DFT results

Formula	Space group	Case	Functional	Remark	Result	experimental value
GaBaGeH	P3m1	-	DFT-PBEsol	-	density 5.624 g/cm³; lattice constant a 4.325 Å; lattice constant c 5.116 Å; mean distance from the Ba site to its 3 nearest neighbours 2.554 Å	a = 4.334, c = 5.189 Å (diffraction)
ScYLa₂O₆	Amm2	pressure: 10 GPa	DFT-PBEsol	-	lattice constant a 3.726 Å; lattice constant b 9.040 Å; lattice constant c 8.212 Å; density 6.094 g/cm³; mean distance to the nearest neighbour 2.163 Å; shortest distance from La to its first shell of neighbours 2.308 Å	-
Al₄Pd₃Ag₃La₂	Amm2	-	vdW-DF-C09	-	density of states within about 0.4 eV of the Fermi level 0.519 states/eV per atom	-
AlCuCoPt	Pmmm	pressure: 9 GPa	DFT-PBEsol	-	lattice constant a 3.447 Å; lattice constant b 3.725 Å; lattice constant c 3.724 Å; density 11.96 g/cm³; mean distance to the nearest neighbour 2.537 Å; mean distance from the Co site to its 12 nearest neighbours 2.570 Å	-
KS (dipotassium disulfide)	P-62m	-	PBEsol+D3	-	hole mass (harmonic mean over directions) 1.880 m_e	-
1T-niobium(IV) selenide	-	biaxial ε_∥ = -3%, (0001) plane	GFN1-xTB (tight binding)	without LO-TO splitting	highest zone-center phonon 285 cm⁻¹	-
AlB2-type hafnium diboride	P6/mmm	-	DFT-r2SCAN	-	formation energy -1.08 eV per atom	formation enthalpy -80 kcal/mol (298 K)
Zn₄PbSe₅	I4/mmm	pressure: 1.5 GPa	DFT-PBE	-	volume 21.3 Å³ per atom	-
NbZr₄N₅	I4/mmm	-	MACE-MPA-0 (machine-learned potential)	-	volume 12.0 Å³ per atom	-
Ti6CN5	P-3m1	-	PET-MAD-S 1.6 (machine-learned potential)	without LO-TO splitting	highest zone-center phonon 625 cm⁻¹	-
ordered HfVGe₀.₅Si₀.₅	P4mm	-	optB88-vdW	-	calculated band gap 0.00 eV	-
ordered Al₀.₆In₀.₄N	R-3m	in the Sc₃In₂N₅ lattice	HSEsol	-	calculated smallest direct gap 1.861 eV	-